When InSbSe3 (Cmc21, orthorhombic) is calculated with HISS, the theoretical bandgap is 0.8 eV. In experiments on InSbSe3 (α, orthorhombic), the band gap is 1.1 eV.
We ran MS1 on BaSr2ZrAl2O9 (P-3m1, trigonal) ((0001) plane strained biaxially by +1%, remaining dimensions unchanged) and found that its theoretical bandgap is 0.0 eV.
When V2GeN (P63/mmc, hexagonal) is calculated with WC, the theoretical bandgap is 0.0 eV. Measurements on V2GeN (P63/mmc) find a band gap of 0 eV (metallic, no gap).
When Co2HfGa (P4/mmm, tetragonal) (under biaxial strain of +1.5% in the (001) plane) is calculated with r²SCAN-L, the theoretical bandgap is 0.0 eV.
We ran DFT-LDA on Ru4NiPt3P4 (P-43m, cubic) and found that its theoretical bandgap is 0.0 eV.
We ran DD-RSH-CAM+SOC on Sr2OTe (P4/nmm, tetragonal) (lattice fixed to that of Ba2OTe) and found that its theoretical bandgap is 3.4 eV.
When AgLi2LaP2 (P-3m1) (+1.5% uniaxial strain along [0001]) is calculated with evGW0@r²SCAN, the theoretical bandgap is 0.6 eV.
When ordered RbIn0.5Ga0.5H2 (Amm2, orthorhombic) (lattice fixed to that of K2InGaH4) is calculated with HISS, the theoretical bandgap is 1.9 eV.
When zinc-blende BP (F-43m) (+1% uniaxial strain along [110]) is calculated with HSE, the theoretical bandgap is 1.9 eV. Experimentally, unstrained BP (F-43m) has a band gap of 2.0 eV (300 K).
We ran vdW-DF3-opt1 on cuprite Cu2O (under biaxial strain of +1% in the (110) plane) and found that its theoretical bandgap is 0.6 eV. In experiments on unstrained Cu2O (Pn-3m), the band gap is 2.1 eV (direct).
We ran HISS+SOC on La2Ni2Sn (Immm, orthorhombic) and found that its theoretical bandgap is 0.0 eV.
When 3R delafossite YCuO2 is calculated with HSE, the theoretical bandgap is 3.9 eV. In experiments on YCuO2 (phase not stated), the optical gap is 3.5 eV.
When BaPtZnGa2 (I-4m2, tetragonal) is calculated with HSE, the theoretical bandgap is 0.0 eV.
We ran DD-r²SCANH on Ag2Au2SnPbO4 (C2, monoclinic) and found that its theoretical bandgap is 1.7 eV.
When Mg3GaN (Pm-3m) is calculated with OFR2, the theoretical bandgap is 0.0 eV.
When BaSrMgMoO6 (F-43m, cubic) (at 20 GPa) is calculated with DFT-LDA, the theoretical bandgap is 2.2 eV.